Calculated properties

rVV10 predicts that 2H-tungsten(IV) selenide (remark: doubtful) has a κ_L along the c axis at 300 K of 2.817 W m⁻¹ K⁻¹. As measured, WSe2 (P63/mmc) has a thermal conductivity of 2.45 W/(m K) (along c, 295 K, time-domain thermoreflectance).

PBEsol predicts that AgCuHgSnS4 in I-4 (remark: doubtful) has a κ_L along the c axis at 300 K of 1.178 W m⁻¹ K⁻¹.

PBEsol gives InGa2AlO6 in R-3 (remark: doubtful) a κ_L along the c axis at 300 K of 6.618 W m⁻¹ K⁻¹.

PBEsol predicts that Cd3HgZn3Se7 in R3m (remark: doubtful) has a κ_L along the c axis at 300 K of 1.152 W m⁻¹ K⁻¹.

PBEsol predicts that CuGa3Sb2Te2 in P-4m2 (remark: doubtful) has a κ_L along the c axis at 300 K of 13.85 W m⁻¹ K⁻¹.

PBEsol predicts that Mg3Zn4Te7 in R3m (remark: doubtful) has a κ_L along the c axis at 300 K of 5.591 W m⁻¹ K⁻¹.

r2SCAN predicts that sodium zinc antimonide in P63/mmc (remark: doubtful) has a κ_L along the c axis at 300 K of 0.430 W m⁻¹ K⁻¹. In experiments on NaZnSb (P4/nmm), the thermal conductivity is 1.5 W/(m K) (polycrystal, 100% dense, 295 K, less the electrons' part, total less Wiedemann-Franz part).

r2SCAN predicts that Ga7P2AsSb4 in R3m (remark: doubtful) has a κ_L along the c axis at 300 K of 15.53 W m⁻¹ K⁻¹.